distorted inverse spinel LiCuVO4 by r²SCAN+U -> total magnetic moment per atom 0.0 Bohr magnetons per atom; vs experiment: saturation moment per atom 0.1643 μB (single crystal, in a saturating field, along c, 1.3 K, pulsed-field magnetisation)
monoclinic CaLaAl3O7 [P2_1] by r2SCAN -> total magnetic moment per atom 0.0 Bohr magnetons per atom
tetragonal Cu3Fe3Ga2Se8 [P-4] by r2SCAN -> total magnetic moment per atom 0.0 Bohr magnetons per atom
HfVSi2 [Pbam] by r2SCAN -> total magnetic moment per atom 0.1 Bohr magnetons per atom
tetragonal Zr2Cu2GeSi [I4mm] by r2SCAN -> total magnetic moment per atom 0.0 Bohr magnetons per atom
orthorhombic LiAl7As6S2 [Pbam] by r²SCAN+rVV10 -> total magnetic moment per atom 0.0 Bohr magnetons per atom
cubic LuSc2WRu4 [Fd-3m] by r2SCAN -> total magnetic moment per atom 0.0 Bohr magnetons per atom
trigonal CaMn2As2 [P-3m1] by r2SCAN -> total magnetic moment per atom 0.0 Bohr magnetons per atom